Computed values

trigonal NbWCN (space group P3m1, #156), (0001) in-plane biaxial strain of +2.25%
functional: PBE
mean density of states in a window of roughly ±0.2 eV centred on E_F: 0.167 states/eV per atom
mean Fermi speed: 3.067 10⁵ m/s
energy difference ΔE with respect to the unstrained lattice: 25.12 meV per atom
mean in-plane stress (negative in compression): 16.00 GPa

orthorhombic CuFeCoAu (space group Pmm2, #25), (001) in-plane biaxial strain of -1.6%
functional: PBE
mean density of states in a window of roughly ±0.2 eV centred on E_F: 0.603 states/eV per atom
mean Fermi speed: 4.214 10⁵ m/s
degree of spin polarisation around E_F: -45.65 %
largest single-site spin moment (m_max): 2.829 μ_B
energy difference ΔE with respect to the unstrained lattice: 0.528 meV per atom
mean in-plane stress (negative in compression): -0.339 GPa

orthorhombic PtPdSi2 (space group Pmc21, #26)
functional: PBEsol+SOC
mean density of states in a window of roughly ±0.2 eV centred on E_F: 0.256 states/eV per atom

TiNbSi4 (space group F222), +1% biaxial strain in the (100) plane
functional: revPBE
mean density of states in a window of roughly ±0.2 eV centred on E_F: 0.271 states/eV per atom

epsilon-Ag3Sn (space group Pmmn, #59), [001] axis strained uniaxially by -1.6%
functional: r2SCAN+rVV10
mean density of states in a window of roughly ±0.2 eV centred on E_F: 0.263 states/eV per atom

hexagonal TaPbS2 (space group P63/mmc, #194), (0001) in-plane biaxial strain of -1.6%
functional: PBE
remark: doubtful
mean density of states in a window of roughly ±0.2 eV centred on E_F: 0.358 states/eV per atom
energy difference ΔE with respect to the unstrained lattice: 6.569 meV per atom

trigonal Hf2V (space group P-3m1, #164), P = 1 GPa
functional: PBE
mean density of states in a window of roughly ±0.2 eV centred on E_F: 1.031 states/eV per atom

hexagonal Pd4GePb (space group P-6m2, #187)
functional: PBEsol
mean density of states in a window of roughly ±0.2 eV centred on E_F: 0.517 states/eV per atom

monoclinic SnSi3CGe3 (space group Pm, #6)
functional: optB88-vdW
mean density of states in a window of roughly ±0.2 eV centred on E_F: 0.137 states/eV per atom

trigonal HfNbCN (space group P3m1, #156)
functional: r²SCAN
mean density of states in a window of roughly ±0.2 eV centred on E_F: 0.153 states/eV per atom
mean Fermi speed: 4.829 10⁵ m/s

NbGa3 (space group I4/mmm)
functional: PBE
mean density of states in a window of roughly ±0.2 eV centred on E_F: 0.165 states/eV per atom
mean Fermi speed: 3.358 10⁵ m/s

Ti2Ta2Co5Ni (space group P4mm)
functional: LDA
mean density of states in a window of roughly ±0.2 eV centred on E_F: 1.358 states/eV per atom
degree of spin polarisation around E_F: -3.18 %
largest single-site spin moment (m_max): 0.213 μ_B

fluorite-type PtSn2 (space group Fm-3m, #225)
functional: WC
mean density of states in a window of roughly ±0.2 eV centred on E_F: 0.355 states/eV per atom
mean Fermi speed: 8.780 10⁵ m/s

rhombohedral Ni3In2 (space group R-3m, #166), strained +3.6% in shear between [11-20] and [1-100]
functional: PBEsol
mean density of states in a window of roughly ±0.2 eV centred on E_F: 0.519 states/eV per atom

L21 MnFe2Ge
functional: LDA
mean density of states in a window of roughly ±0.2 eV centred on E_F: 1.010 states/eV per atom
mean Fermi speed: 1.366 10⁵ m/s
degree of spin polarisation around E_F: 94.53 %
largest single-site spin moment (m_max): 2.376 μ_B

rhombohedral Sb2B3N5 (space group R3m, #160), under uniaxial strain of +2% in the [0001] direction, other dimensions fixed
functional: PBEsol
mean density of states in a window of roughly ±0.2 eV centred on E_F: 0.310 states/eV per atom
energy difference ΔE with respect to the unstrained lattice: 3.108 meV per atom
uniaxial stress (tension positive): 4.323 GPa

TaTe2, atomically thin sheet, biaxial in-plane strain ε = +1.5%
functional: PBE
mean density of states in a window of roughly ±0.2 eV centred on E_F: 0.924 states/eV per atom
energy difference ΔE with respect to the unstrained lattice: 5.376 meV per atom
average in-plane stress (tensile positive): 1.433 N/m

tetragonal Zr2Al (space group I4/mcm, #140)
functional: PBE
mean density of states in a window of roughly ±0.2 eV centred on E_F: 1.125 states/eV per atom

orthorhombic RuCo (space group Cmmm, #65)
functional: LDA
mean density of states in a window of roughly ±0.2 eV centred on E_F: 1.710 states/eV per atom
mean Fermi speed: 2.999 10⁵ m/s
degree of spin polarisation around E_F: -26.75 %
largest single-site spin moment (m_max): 1.309 μ_B

cubic Sr2CoWO6 (space group Fm-3m, #225)
functional: LDA
mean density of states in a window of roughly ±0.2 eV centred on E_F: 0.420 states/eV per atom
degree of spin polarisation around E_F: -97.94 %
largest single-site spin moment (m_max): 2.522 μ_B
expt.: Sr2CoWO6 (P21/c): ordered moment 2.35 μB (powder, for Co, 4 K, neutron diffraction)

RuCu (space group Pm-3m), at 12 GPa
functional: WC
mean density of states in a window of roughly ±0.2 eV centred on E_F: 1.160 states/eV per atom
mean Fermi speed: 4.009 10⁵ m/s

β-NiAl, +1% biaxial strain in (001), no Poisson relaxation
functional: PBE
mean density of states in a window of roughly ±0.2 eV centred on E_F: 0.433 states/eV per atom
mean Fermi speed: 7.181 10⁵ m/s
energy difference ΔE with respect to the unstrained lattice: 2.313 meV per atom
mean in-plane stress (negative in compression): 3.171 GPa

trigonal AuCu2 (space group P-3m1, #164), [0001] axis strained uniaxially by -1%
functional: PW91+SOC
mean density of states in a window of roughly ±0.2 eV centred on E_F: 0.288 states/eV per atom
mean Fermi speed: 10.46 10⁵ m/s

rhombohedral CdSnTe3 (space group R3m, #160), [1-100] axis strained uniaxially by +3%
functional: PBE
mean density of states in a window of roughly ±0.2 eV centred on E_F: 0.577 states/eV per atom
energy difference ΔE with respect to the unstrained lattice: 2.922 meV per atom
uniaxial stress (tension positive): 1.114 GPa